Computed values

formula, space group, case, theory, result, measured
(0 0 1)-oriented ZrSnO4 surface, C2/c, 7.6 Å film, HSE, CBM depth below vacuum 3.3 eV, -
Ge2SSe, Pmc21, "sheet, 4 layers", rev-vdW-DF2, theoretical bandgap energy 0.8 eV, "bulk Ge2SSe (alloy, Pnma): band gap 1.38 eV (polarised absorption and photoreflectance)"